{"compound": "A15 wolfram", "system": "+1% uniaxial strain along [110]", "method": "HSEsol+SOC", "average volume per atom [Å^3/atom]": 15.9, "observed": "unstrained W (Pm-3n): volume 16.42 Å³/atom (diffraction)"}
{"compound": "tetragonal Y2NBi", "space_group": "P4/nmm, tetragonal", "method": "AM05", "average volume per atom [Å^3/atom]": 22.8}